DFT results

According to DFT (r2SCAN), Bi2ZrO5 (space group Pnma) (remark: without LO-TO splitting) has a highest Γ-point phonon frequency of 611 cm⁻¹.

According to DFT (r2SCAN), SrZn₂O₃ (space group Immm, #71) (remark: without LO-TO splitting) has a highest Γ-point phonon frequency of 585 cm⁻¹.

In experiments on YPO4 (I41/amd), the highest zone-centre phonon is 1056 cm⁻¹ (295 K, micro-Raman). At the hybrid DFT (HSE06) level, xenotime YPO₄ (space group I4₁/amd, #141) (remark: without LO-TO splitting) shows a highest Γ-point phonon frequency of 1074 cm⁻¹.

When InTaO4 (P2/c) is measured, the highest zone-centre phonon is 829 cm⁻¹ (powder, Raman scattering). According to hybrid DFT (HSE06), monoclinic InTaO₄ (remark: without LO-TO splitting) has a highest Γ-point phonon frequency of 831 cm⁻¹.

At the DFT (r2SCAN) level, PbMgO3 (space group R-3) (remark: without LO-TO splitting) shows a highest Γ-point phonon frequency of 571 cm⁻¹.

At the hybrid DFT (HSE06) level, La₂SiO₅ (space group P2₁/c, #14) (remark: without LO-TO splitting) shows a highest Γ-point phonon frequency of 1010 cm⁻¹.

As measured, MgGeO3 (C2/c) has a highest zone-centre phonon of 859 cm⁻¹ (powder, micro-Raman spectroscopy). According to DFT (r2SCAN), clinopyroxene MgGeO₃ (remark: without LO-TO splitting) has a highest Γ-point phonon frequency of 858 cm⁻¹.

According to r2SCAN+rVV10, ZrMo2O8 (space group P-3m1) (remark: without LO-TO splitting) has a highest Γ-point phonon frequency of 1017 cm⁻¹.

At the DFT (r2SCAN) level, Ca₂Bi₂O₅ (space group P1̄, #2) (remark: without LO-TO splitting) shows a highest Γ-point phonon frequency of 640 cm⁻¹.

In experiments on La2O3 (P-3m1), the highest zone-centre phonon is 408 cm⁻¹ (single crystal, Raman spectroscopy). According to DFT (r2SCAN), A-La₂O₃ (remark: without LO-TO splitting) has a highest Γ-point phonon frequency of 441 cm⁻¹.

When MnTiO3 (R-3) is measured, the highest zone-centre phonon is 684 cm⁻¹ (ilmenite, ceramic, 300 K, Raman spectroscopy). According to r2SCAN+U, ilmenite-type MnTiO₃ (remark: without LO-TO splitting) has a highest Γ-point phonon frequency of 676 cm⁻¹.

According to DFT (r2SCAN), α-Zn₃V₂O₈ (remark: without LO-TO splitting) has a highest Γ-point phonon frequency of 899 cm⁻¹.

At the DFT (r2SCAN) level, Sr4Cu2O7 (space group P21/c) (remark: without LO-TO splitting) shows a highest Γ-point phonon frequency of 688 cm⁻¹.

According to DFT (r2SCAN), PuNbO₄ (space group C2/c, #15) (remark: without LO-TO splitting) has a highest Γ-point phonon frequency of 747 cm⁻¹.

According to r2SCAN+D4, CdMoTeO₆ (space group P4̄2₁m, #113) (remark: without LO-TO splitting) has a highest Γ-point phonon frequency of 972 cm⁻¹.

As measured, YMnO3 (Pnma) has a highest zone-centre phonon of 617.3 cm⁻¹ (powder, polarized micro-Raman at room temperature). At the DFT (r2SCAN) level, orthorhombic YMnO3 (space group Pnma) (remark: without LO-TO splitting) shows a highest Γ-point phonon frequency of 650 cm⁻¹.

According to DFT (r2SCAN), AlVMoO₇ (space group Pnma, #62) (remark: without LO-TO splitting) has a highest Γ-point phonon frequency of 1083 cm⁻¹.

In experiments on LaTaO4 (P21/c), the highest zone-centre phonon is 832 cm⁻¹ (polycrystal, 97.5% dense, infrared reflectivity fit). According to hybrid DFT (HSE06), monoclinic LaTaO₄ (remark: without LO-TO splitting) has a highest Γ-point phonon frequency of 880 cm⁻¹.

Experiment gives SiO2 (rutile (stishovite), P42/mnm) a highest zone-centre phonon of 967 cm⁻¹ (Raman scattering). At the DFT (r2SCAN) level, moganite (SiO₂) (space group C2/c, #15) (remark: without LO-TO splitting) shows a highest Γ-point phonon frequency of 1198 cm⁻¹.

According to DFT (r2SCAN), Ba6Sc2Ga4O15 (space group Cc) (remark: without LO-TO splitting) has a highest Γ-point phonon frequency of 728 cm⁻¹.

According to hybrid DFT (HSE06), Hg₃W₂O₉ (space group P2₁/m, #11) (remark: without LO-TO splitting) has a highest Γ-point phonon frequency of 1010 cm⁻¹.

According to hybrid DFT (HSE06), olivine-type CaYGaO4 (space group Pnma) (remark: without LO-TO splitting) has a highest Γ-point phonon frequency of 694 cm⁻¹.

According to hybrid DFT (HSE06), BaTa₂O₆ (space group P3̄1m, #162) (remark: without LO-TO splitting) has a highest Γ-point phonon frequency of 786 cm⁻¹.

As measured, La2MgTiO6 (P21/c) has a highest zone-centre phonon of 722.2 cm⁻¹ (powder, Raman). According to r2SCAN+U, La₂MgTiO₆ (space group P2₁/c, #14) (remark: without LO-TO splitting) has a highest Γ-point phonon frequency of 710 cm⁻¹.

At the DFT (r2SCAN) level, Ga₂SnO₄ (space group Ama2, #40) (remark: without LO-TO splitting) shows a highest Γ-point phonon frequency of 798 cm⁻¹.

According to r2SCAN+rVV10, BaYCuSe₃ (space group Cmcm, #63) (remark: without LO-TO splitting) has a highest Γ-point phonon frequency of 209 cm⁻¹.

At the DFT (r2SCAN) level, Hf₃GeO₈ (space group I4̄2m, #121) (remark: without LO-TO splitting) shows a highest Γ-point phonon frequency of 771 cm⁻¹.

According to DFT (r2SCAN), La₂O₂(O₂) (space group C2/m, #12) (remark: without LO-TO splitting) has a highest Γ-point phonon frequency of 870 cm⁻¹.

Experiment gives ZrTiO4 (zirconium titanate, Zr/Ti disordered, Pbcn) a highest zone-centre phonon of 790 cm⁻¹ (powder, Raman spectroscopy). According to DFT (r2SCAN), ZrTiO4 (space group P21212) (remark: without LO-TO splitting) has a highest Γ-point phonon frequency of 791 cm⁻¹.

At the DFT (r2SCAN) level, Sr4LaO(BO3)3 (space group Cm) (remark: without LO-TO splitting) shows a highest Γ-point phonon frequency of 1317 cm⁻¹.

At the DFT (r2SCAN) level, CaFe2O4-type BaHo₂O₄ (remark: without LO-TO splitting) shows a highest Γ-point phonon frequency of 579 cm⁻¹.

According to DFT (r2SCAN), quartz-type BAsO4 (space group P3121) (remark: without LO-TO splitting) has a highest Γ-point phonon frequency of 1115 cm⁻¹.